- 10H-ZnS (space group P63mc): PBE0 calculated smallest valence-to-conduction band gap at the same k-point 3.923 eV [lab value: ZnS (zincblende, F-43m): band gap = 3.54 eV (300 K, direct)]
- rhombohedral CsAuF2 (space group R-3m): PBE+D3(BJ) electron effective mass m* 0.52 mₑ
- hexagonal Ag3Cl2Br (space group P-6m2): MS2 (remark: doubtful) orientationally averaged effective hole mass (harmonic average) 1.250 mₑ
- monoclinic SnWO5 (space group Cc), at 4 GPa: GGA-PBEsol (remark: doubtful) electron effective mass m* 1.29 mₑ
- orthorhombic AlB7N8 (space group Cmm2): GFN1-xTB (tight binding) volume per atom 10.2 Å³ per atom
- Co9PtNi2 (space group P4/mmm): LDA (remark: doubtful: it includes the strain energy of another functional's geometry) formation energy from the elements 0.01 eV per atom
- trigonal Ge3SSeTe (space group P3m1), -1.5% biaxial strain in the (11-20) plane: PET-OMat-S (machine-learned potential) volume per atom 23.9 Å³ per atom
- Mg2Cd3HgTe6 (space group Cm): GGA-PBE formation energy from the elements -0.54 eV per atom
- SiC (space group P-6m2), +1% uniaxial strain along [1-100]: r2SCAN+rVV10 volume per atom 14.1 Å³ per atom [lab value: unstrained SiC (24-layer polytype, R3m): volume = 10.37 Å³/atom (diffraction)]
- rock-salt zirconium(III) nitride (space group Fm-3m), -0.8% uniaxial strain along [001]: GGA-PBEsol electronic density of states near the Fermi level (within about 0.2 eV) 0.331 states/eV per atom, average electron speed at the Fermi level 10.20 10⁵ m/s
- hexagonal-diamond germanium: B3LYP calculated band gap 0.86 eV
- tetragonal ordered Hf0.2Zr0.8O2 (space group I4/m), +0.5% biaxial strain in the (100) plane: SevenNet-l3i5 (machine-learned potential) strain-induced change in total energy 0.777 meV/atom, mean biaxial stress (tension positive) 2.208 GPa